Simulation summary

Compound & Space group & Theory & Volume per atom [Å^3/atom] & experiment \\
\hline
B19 MoIr & Pmma & PBE & 15.0 & volume = 14.64 Å³/atom (diffraction) \\
SbAl3As4 & P-43m & GFN1-xTB (tight binding) & 23.7 & - \\
AlCuTi & P3m1 & PET-OMAD-S (machine-learned potential) & 14.3 & - \\
carobbiite (potassium fluoride) & - & PW91 & 19.7 & volume = 19.11 Å³/atom (diffraction) \\